Crystal	Symmetry	Case	Theory	Remark	Result	experiment
Cs2KMoBrF5	I4mm, #107	(001)-plane biaxial strain: -1.5%	LDA	-	net moment 0.3 μB/atom	-
GaAl2N3	I4/mmm	-1.6% biaxial strain in the (001) plane	PBEsol	-	calculated smallest direct gap 3.598 eV	GaAl2N3 (alloy, P63mc): band gap = 4.87 eV (film, optical transmittance and reflectance)
Li7TaO6	R3, #146	(0001)-plane biaxial strain: +2.4%	r2SCAN	-	lowest optical phonon at the zone centre (negative if imaginary) 169.4 cm⁻¹; mean electronic relative permittivity 3.224; long-wavelength refractive index (mean over directions) 1.796; birefringence (extraordinary less ordinary index) 0.017	-
ordered PbS0.8Se0.2	R-3m, #166	-	r2SCAN	doubtful	mean electron mass 0.17 m_e	-